Calculated properties

DFT-PBE gives Nb3VCN3 in Pmm2 (+1% uniaxial strain along [010]) a mean atomic volume of 10.5 Å3/atom.

DFT (LDA) gives VPtS2Se2 in P2/m a D(E) averaged from about 0.2 eV below to about 0.2 eV above E_F of 0.498 states/eV per atom, a degree of spin polarisation around E_F of 63.63 % and a highest spin magnetic moment among all atomic sites of 1.117 μB.

GFN1-xTB (tight binding) gives TiMoS4 in P-6m2 (at 4 GPa) (remark: doubtful: the gap is so narrow that the bands may be crossed or inverted) a calculated smallest valence-to-conduction band gap at the same k-point of 0.377 eV.

DFT-PBEsol gives strontium hafnium sulfide in P4mm an enthalpy of formation of -1.74 eV per atom.

PBEsol0 gives MgZnSSe in P3m1 (+0.8% uniaxial strain along [0001]) a calculated smallest valence-to-conduction band gap at the same k-point of 3.616 eV.

HSE06@PBE gives Cs4CdPb3Br12 in Im-3m a calculated smallest valence-to-conduction band gap at the same k-point of 3.017 eV.

DFT-HSE06 gives GeSi3 in R3m (+3% biaxial strain in the (0001) plane, other dimensions held) a calculated electronic band gap of 1.10 eV.

PBE+D3(BJ) gives Rb4PF in P-6m2 (remark: doubtful) a lowest zone-center optical phonon frequency (negative if imaginary) of -97.10 cm⁻¹.

DFT-PBEsol predicts that PAs in R3m (remark: doubtful: it relaxed to a cell whose proportions differ from the given one's by over 8%) has a mean atomic volume of 18.3 Å3/atom.

LAK predicts that Ir2PtNiSi4 in Pm (remark: doubtful: it includes the strain energy of another functional's geometry) has an enthalpy of formation of -0.63 eV per atom.

HSE06@PBE gives Mg3GeO4 in Cm (at 6 GPa) a calculated smallest valence-to-conduction band gap at the same k-point of 3.915 eV.

HSE06@PBE gives SrCaHf2O6 in P4/mmm a calculated electronic band gap of 5.51 eV.

DFT (LDA) gives CdZnSSe in P3m1 (remark: without LO-TO splitting) an ω_max(Γ) of 332 cm⁻¹.

DFT-PBEsol gives Si5C3 in Pm (at 3 GPa) a D(E) averaged from about 0.2 eV below to about 0.2 eV above E_F of 0.237 states/eV per atom.

DFT-PBE gives TaReSe4 in P-6m2 (at 1 GPa) a calculated electronic band gap of 0.00 eV.

DFT-HSE06 gives TiO2 in Fd-3m (-2.4% uniaxial strain along [001], other dimensions held) a calculated electronic band gap of 4.85 eV. In experiments on unstrained TiO2 (anatase, I41/amd), the band gap is 3.2 eV.

DFT-PBEsol gives B2 TiCu (started as CsCl type) an average Fermi velocity of 1.915 10⁵ m/s and a highest spin magnetic moment among all atomic sites of 0.000 μB.

DFT-PBEsol predicts that ZrGe2SiO8 in C2 (-3% biaxial strain in the (001) plane) has a mean atomic volume of 15.9 Å3/atom.

MACE-MPA-0 (machine-learned potential) predicts that KAgTa2O6 in R32 (remark: doubtful; without LO-TO splitting) has an ω_max(Γ) of 894 cm⁻¹.

DFT-PBEsol gives wurtzite aluminium antimonide in P63mc a stiffness matrix element C33 of 110.0 GPa, a stiffness matrix element C44 of 22.49 GPa, a ν (Hill average) of 0.278, an empirically predicted hardness H_V of 4.228 GPa, a longitudinal sound velocity v_l (polycrystalline) of 4.652 km s⁻¹ and an isotropic aggregate V_S of 2.579 km s⁻¹. Measurements on AlSb (F-43m) find a Poisson's ratio of 0.268 (isotropic average of measured elastic constants), a Knoop hardness of 4 GPa, a longitudinal speed of sound of 4.85 km/s (298 K) and a transverse speed of sound of 2.84 km/s.

vdW-DF gives HfNb in P21/m (on the lattice of TaNb) a D(E) averaged from about 0.2 eV below to about 0.2 eV above E_F of 1.377 states/eV per atom and an average Fermi velocity of 3.198 10⁵ m/s.

HSE06@PBE predicts that Cs2PbSnI6 in Pmc21 (+1.5% biaxial strain in the (001) plane, other dimensions held) has a calculated smallest valence-to-conduction band gap at the same k-point of 2.800 eV. When CsPb0.5Sn0.5I3 (alloy, Pnma) is measured, the band gap is 1.34 eV (film, optical absorption).

DFT-PBEsol predicts that 4H-germanium (+3% biaxial strain in the (0001) plane, other dimensions held) has an E_strained − E_unstrained of 20.47 meV atom⁻¹ and an average in-plane stress (σ_xx + σ_yy)/2 (tensile > 0) of 4.442 GPa.

DFT (LDA) gives β-silicon(IV) bromide (-1.5% uniaxial strain along [001]) a mean atomic volume of 29.8 Å3/atom. When unstrained SiBr4 (P21/c) is measured, the volume is 33.91 Å³/atom (147 K, diffraction).